## Pr3O4Br (Cmcm)
HSE06 results
remark: 4f levels left out
computed Eg: 5.25 eV

## Cd₂Sn₂Sb₃P (C2)
HSEsol results
computed Eg: 0.38 eV

## K₂HfF₆ (C2/c)
r²SCAN0 results
computed Eg: 10.05 eV

## CrAl₇ (Cmmm)
r2SCAN results
computed Eg: 0.00 eV

## chalcopyrite CdSnP2 (I-42d)
HSE06 with spin-orbit coupling results
computed Eg: 1.14 eV
experiment: band gap = 1.17 eV

## Na2CN2 (I4/mmm)
DD-r²SCANH results
computed Eg: 6.08 eV

## Rb₂TeO₃ (C2/m)
r²SCAN+rVV10 results
computed Eg: 3.89 eV

## Pb₁₅TiO₁₇ (Pmm2)
HSE06 results
computed Eg: 2.17 eV

## chalcopyrite LiInTe2 (I-42d)
DD-RSH-CAM with spin-orbit coupling results
computed Eg: 2.44 eV
experiment: band gap = 1.46 eV (chalcopyrite)

## Bi₂MnScO₆ (P1̄)
HSE06 results
computed Eg: 2.94 eV

## TiV2Mo3B4 (Amm2)
r2SCAN results
computed Eg: 0.00 eV

## In₂TeS₂ (I4₁md)
r²SCAN+rVV10 results
computed Eg: 1.99 eV

## Zn₂VIO₇ (Pc)
DD-RSH-CAM with spin-orbit coupling results
computed Eg: 5.73 eV

## V₂NH (R3̄m)
PBEsol results
computed Eg: 0.00 eV

## Cs₂SnTe₄ (Pnma)
r²SCAN+rVV10 results
computed Eg: 0.86 eV

## BaTe₂O₆ (Cmcm)
DD-r²SCANH with spin-orbit coupling results
computed Eg: 4.34 eV

## CuZnW₂O₈ (P1̄)
HSE06 results
computed Eg: 3.33 eV

## BiGeTe₃ (P3̄1m)
r²SCAN+rVV10 results
computed Eg: 0.49 eV

## Ba₂Sn₃O₈ (P2₁/m)
r²SCAN0 results
computed Eg: 4.68 eV

## Rb₂Al₂Sb₂O₇ (P3̄m1)
HSE06 results
computed Eg: 4.59 eV

## GaAl₇N₈ (Cm)
DD-r²SCANH with spin-orbit coupling results
computed Eg: 6.20 eV

## CsZnAuSe₂ (Cmme)
HSE06 results
computed Eg: 2.72 eV

## wurtzite-derived Zn₂PN₃
HSE06 results
computed Eg: 4.23 eV
experiment: band gap = 3.7 eV (powder, diffuse reflectance)

## TbTiO₃F (C2/m)
HSEsol results
remark: 4f levels left out
computed Eg: 5.34 eV